First-principles data

vdW-DF2 run on tetragonal AgHf3Mn2 (space group P4/mmm, #123), at 15 GPa finished: volume = 16.6 Å³ per atom
DFT-PBEsol run on orthorhombic Fe2Pd3Pt3 (space group Fmmm, #69) finished: volume = 14.1 Å³ per atom
DFT-HSE06 run on hexagonal GeSiY (space group P6_3/mmc, #194) finished: volume = 20.4 Å³ per atom
r²SCAN+D4 run on trigonal AlAsIn3P3 (space group P3m1, #156), -1.5% biaxial strain parallel to (0001) finished: volume = 24.2 Å³ per atom
SevenNet-l3i5 (machine-learned potential) run on orthorhombic Ca2GeNb2Sn (space group Cmcm, #63) finished: volume = 23.5 Å³ per atom
SevenNet-0 (machine-learned potential) run on tetragonal K3NiO2 (space group P4_2/mnm, #136) finished: volume = 21.9 Å³ per atom; vs observed: K3NiO2 (P41212): volume = 21.34 Å³/atom (diffraction)
PET-OMAD-S (machine-learned potential) run on monoclinic Au2Ba2Zn (space group C2/m, #12), +0.8% biaxial strain parallel to (001) finished: volume = 29.4 Å³ per atom
DFT-PBEsol run on Y3LuTe2SeS (space group Pm) finished: volume = 24.4 Å³ per atom
DFT-r2SCAN run on rhombohedral Pb7S5Se2 (space group R-3m, #166) finished: volume = 27.4 Å³ per atom
DFT-r2SCAN run on cubic GeIr (space group F-43m, #216) finished: volume = 20.6 Å³ per atom; vs observed: GeIr (Pnma): volume = 15.37 Å³/atom (diffraction)
DFT-r2SCAN run on YCoZn4 (space group F-43m) finished: volume = 15.2 Å³ per atom
PET-OMat-S (machine-learned potential) run on rhombohedral Hf3PdPtZr3 (space group R3, #146) finished: volume = 20.2 Å³ per atom
MACE-MPA-0 (machine-learned potential) run on rhombohedral CrHf3N8Sc3 (space group R-3m, #166) finished: volume = 11.7 Å³ per atom
r²SCAN+D3(BJ) run on trigonal Hf5S6Te4 (space group P3m1, #156), +1.5% biaxial strain parallel to (0001) finished: volume = 26.0 Å³ per atom
r²SCAN+D3(BJ) run on WMo2S2Te4 (space group P3m1) finished: volume = 23.3 Å³ per atom
HSE06+D3(BJ) run on monoclinic C6H14O5 (space group C2, #5), at 4.5 GPa finished: volume = 6.5 Å³ per atom; vs observed: C6H14O5 (C2) at ambient pressure: volume = 7.92 Å³/atom (296 K, diffraction)